Calculated properties

Crystal, Space group, Theory, Computed band gap [eV], lab value
InBr, Cmcm, r²SCAN+rVV10, 0.99, "band gap = 2.13 eV (an indirect exciton gap, at 2 K, by wavelength-modulated absorption, on a single crystal)"